Experiment gives Se (P3121) a bulk modulus of 9.1 GPa (hexagonal, 298 K).
Task: estimate the PET-OMAD-S+D3(BJ) (machine-learned potential) result for Se in P3121.
Answer: bulk modulus 43 GPa

Q: What does LDA give for ordered ZnS0.5Te0.5 in P3m1, No. 156?
A: The hole mass (harmonic mean over directions) is 0.223 m_e.

Experimentally, unstrained CdF2 (Fm-3m) has a refractive index of 1.56 (at 589 nm, 298 K). Experimentally, unstrained CdF2 (fluorite, Fm-3m) has an electronic permittivity of 2.4.
Q: What does PBE give for cubic CdF2 (-1% equibiaxial strain in (111))?
A: The lowest optical phonon at the zone centre (negative if imaginary) is 188.3 cm⁻¹, the mean electronic relative permittivity is 2.815, the long-wavelength refractive index (mean over directions) is 1.678 and the birefringence (extraordinary less ordinary index) is -0.003.

Task: estimate the WC result for TaNbN in Cm (+1.6% biaxial strain in the (001) plane).
Answer: calculated band gap 0.00 eV

As measured, unstrained Cs2MnTe2 (Ibam) has a volume of 43.20 Å³/atom (diffraction).
Task: estimate the MACE-MPA-0 (machine-learned potential) result for Cs2MnTe2 in Ibam, No. 72 (-3% strain applied along the [010] axis).
Answer: volume 44.1 Å³/atom

Q: What does MACE-MPA-0 (machine-learned potential) give for ordered CGe2.5Si2.5 in P3m1, No. 156?
A: The lowest optical phonon at the zone centre (negative if imaginary) is 45.40 cm⁻¹.

As measured, In2S3 (I41/amd) has a band gap of 2.1 eV.
Task: estimate the PBEsol+D3(BJ) result for ε-In2S3.
Answer: calculated band gap 0.15 eV

Q: What does PBE give for AuBiTe2 in R3m, No. 160 (remark: doubtful: it includes the strain energy of another functional's geometry)?
A: The formation energy is 0.02 eV/atom.